Q: What does HSE06 hybrid DFT give for the Sr$_{3}$Cr$_{2}$MoO$_{9}$ (10$\bar{1}$1) surface (space group P$\bar{3}$m1, trigonal) (outermost layer CrO$_{2}$, subsurface SrO and MoO$_{2}$, from the bulk band edges)?
A: The IP is 5.62 eV.

Task: estimate the r2SCAN meta-GGA result for the calcite-type gallium borate (10$\bar{1}$4) surface (space group R$\bar{3}$c, rhombohedral) (outermost layer O, subsurface GaBO, from the bulk band edges).
Answer: IP 8.50 eV

Task: estimate the r2SCAN meta-GGA result for the (001) surface of InGa7N8 (space group Cm) (ending in InGaN2 over Ga2N2, from the bulk band edges).
Answer: IP 5.37 eV

Task: estimate the HSE06 hybrid DFT result for the (110) surface of SrMgSi2P4 (space group I-4) (ending in P over SrSi, from the bulk band edges).
Answer: IP 4.17 eV

Task: estimate the HSE06 hybrid DFT result for the scheelite calcium tungsten oxide (112) surface (outermost layer O, subsurface O, from the bulk band edges).
Answer: IP 8.68 eV

Q: What does HSE06 hybrid DFT give for the Ag$_{3}$CuIn$_{4}$Te$_{8}$ (001) surface (space group P$\bar{4}$, tetragonal) (outermost layer half a layer of AgIn, subsurface 2 Te, AgIn, 2 Te and CuIn, from the bulk band edges)?
A: The IP is 5.16 eV.

Task: estimate the r2SCAN meta-GGA result for the (101) surface plane of YPS$_{4}$ (yttrium thiophosphate) (space group I4$_{1}$/acd, tetragonal) (outermost layer 3 S, subsurface Y$_{2}$S$_{2}$ and 2 S, from the bulk band edges).
Answer: IP 6.26 eV

Q: What does r2SCAN+rVV10 give for the Ba$_{3}$AsN (100) surface (space group C2/m, monoclinic) (outermost layer BaAs, subsurface 2 Ba, from the bulk band edges)?
A: The IP is 2.95 eV.

Q: What does HSE06 hybrid DFT give for the ordered Mg$_{0.5}$Cd$_{0.5}$S (100) surface (space group P$\bar{4}$m2, tetragonal) (outermost layer MgCdS$_{2}$, subsurface MgCdS$_{2}$, from the bulk band edges)?
A: The IP is 6.82 eV.

Q: What does HSE06 hybrid DFT give for the RbGd$_{2}$CuSe$_{4}$ (001) surface (space group Cmcm, orthorhombic) (outermost layer half a layer of RbCuSe, subsurface Se, from the bulk band edges)?
A: The IP is 5.03 eV.

Q: What does r2SCAN+rVV10 give for the (20-1) surface of Ba2MgAl2As4 (space group C2/m) (ending in half a plane of Mg over As, from the bulk band edges)?
A: The IP is 3.47 eV.

Task: estimate the r2SCAN meta-GGA result for the (001) surface plane of PtS (platinum monosulfide) (space group P4$_{2}$/m, tetragonal) (outermost layer half a layer of Pt, subsurface 2 S, from the bulk band edges).
Answer: IP 6.03 eV

Q: What does HSE06 hybrid DFT give for the ZnSiAsP (010) surface (space group Cc, monoclinic) (outermost layer SiP, subsurface ZnAs, from the bulk band edges)?
A: The IP is 5.61 eV.

Q: What does r2SCAN meta-GGA give for the (110) surface of Zn2OSe (space group I-42d) (ending in Zn over OSe, from the bulk band edges)?
A: The IP is 5.91 eV.

Q: What does r2SCAN+U give for the PdCrSbO$_{6}$ (110) surface (space group P4$_{2}$nm, tetragonal) (outermost layer 3 O, subsurface Pd$_{2}$Cr$_{2}$Sb$_{2}$O$_{6}$, from the bulk band edges)?
A: The IP is 6.94 eV.

Task: estimate the r2SCAN meta-GGA result for the spinel tin(IV) nitride (111) surface (outermost layer half a layer of Sn, subsurface Sn and 3 N, from the bulk band edges).
Answer: IP 5.65 eV
Measurements on Sn3N4 (Fd-3m) find an ionisation energy of 5.9 eV (film).